Calculated properties

ScAlO3 perovskite in Pnma | optB86b-vdW | cell volume per atom: 9.4 Å³/atom; vs expt.: volume = 9.30 Å³/atom (293 K, diffraction)
tetragonal BaMoO4 | HSE06 | cell volume per atom: 16.9 Å³/atom; vs expt.: volume = 16.67 Å³/atom (298 K, diffraction)
ZrS3 in P21/m | vdW-DF2 | cell volume per atom: 23.0 Å³/atom
sillenite-type Bi12TiO20 | revTPSS | cell volume per atom: 15.9 Å³/atom; vs expt.: volume = 16.09 Å³/atom (293 K, diffraction)
TlAgTe2 in I-4m2 | PBE | cell volume per atom: 30.2 Å³/atom; vs expt.: volume = 29.23 Å³/atom (diffraction)
full-Heusler Co2MnSi | PBEsol | cell volume per atom: 10.8 Å³/atom; vs expt.: volume = 11.09 Å³/atom (diffraction)
CdCl2-type CoCl2 | PBE+U | cell volume per atom: 25.3 Å³/atom; vs expt.: volume = 21.09 Å³/atom (diffraction)
MgSiO3 ilmenite | BEEF-vdW | cell volume per atom: 9.1 Å³/atom; vs expt.: volume = 8.75 Å³/atom (diffraction)
magnesite (MgCO3) | rVV10 | cell volume per atom: 9.5 Å³/atom; vs expt.: volume = 9.32 Å³/atom (diffraction)
NbBr5 in P-1 | r2SCAN0 | cell volume per atom: 33.6 Å³/atom; vs expt.: volume = 30.28 Å³/atom (215 K, diffraction)
cubic Co3O4 | PBEsol, at 300 K with vibrations, on the crystal relaxed again in that | cell volume per atom: 9.2 Å³/atom; vs expt.: volume = 9.37 Å³/atom (diffraction)
zinc-blende HgSe | RPBE | cell volume per atom: 32.1 Å³/atom; vs expt.: volume = 28.15 Å³/atom (diffraction)
Tl2Hg3Se4 in C2/c | HSE06+D3 | cell volume per atom: 26.6 Å³/atom; vs expt.: volume = 27.26 Å³/atom (293 K, diffraction)
B2 NiGa in Pm-3m | PBE+D3 | cell volume per atom: 12.0 Å³/atom; vs expt.: volume = 12.02 Å³/atom (diffraction)
B33 ZrPt | r2SCAN0 | cell volume per atom: 18.9 Å³/atom; vs expt.: ZrPt (Pm-3m): volume = 18.13 Å³/atom (diffraction)
Rb(H2SeO3)(HSeO3) in P212121 | BEEF-vdW | cell volume per atom: 15.7 Å³/atom; vs expt.: volume = 13.84 Å³/atom (diffraction)
FeB-type MnB | r2SCAN | cell volume per atom: 8.3 Å³/atom; vs expt.: volume = 8.58 Å³/atom (diffraction)
B19 TiPt | rVV10 | cell volume per atom: 16.0 Å³/atom; vs expt.: TiPt (Pm-3m): volume = 16.26 Å³/atom (diffraction)
NbI5 in P-1 | BLYP (remark: it relaxed far from the starting structure) | cell volume per atom: 185.4 Å³/atom; vs expt.: volume = 37.95 Å³/atom (diffraction)
tetragonal WSi2 | AM05 | cell volume per atom: 13.3 Å³/atom; vs expt.: volume = 13.48 Å³/atom (diffraction)
Ta2NiS5 in Cmcm | r2SCAN+D4 | cell volume per atom: 19.9 Å³/atom
GdVO4 in I41/amd | PBE0 | cell volume per atom: 13.7 Å³/atom; vs expt.: volume = 13.86 Å³/atom (293 K, diffraction)
CdCl2-type NiCl2 | optB86b-vdW | cell volume per atom: 19.4 Å³/atom; vs expt.: volume = 20.31 Å³/atom (diffraction)
Ag2GeS3 in Cmc21 | OFR2 | cell volume per atom: 21.9 Å³/atom; vs expt.: volume = 22.06 Å³/atom (diffraction)
CaB3O3(OH)5·4H2O in P21/c | vdW-DF2 | cell volume per atom: 8.9 Å³/atom
alpha-Mn2O3 in Pbca | PBEsol | cell volume per atom: 10.3 Å³/atom; vs expt.: volume = 10.44 Å³/atom (diffraction)
hexagonal YAlO3 in P63/mmc | r2SCAN | cell volume per atom: 11.8 Å³/atom; vs expt.: volume = 12.34 Å³/atom (diffraction)
beta-Ti3Au | PET-OMat (a learned potential that was trained on PBE), at its own relaxed structure and not DFT's | cell volume per atom: 16.6 Å³/atom; vs expt.: volume = 16.54 Å³/atom (diffraction)
C49 ZrSi2 | vdW-DF3-opt2 | cell volume per atom: 16.7 Å³/atom; vs expt.: volume = 16.79 Å³/atom (diffraction)
C15 ErPt2 | OFR2 | cell volume per atom: 18.0 Å³/atom; vs expt.: volume = 18.11 Å³/atom (diffraction)
RbTiO(PO4) in Pna21 | PBE0 | cell volume per atom: 13.9 Å³/atom; vs expt.: volume = 14.00 Å³/atom (diffraction)
L21 Pd2HfGa | r2SCAN+D3 | cell volume per atom: 15.9 Å³/atom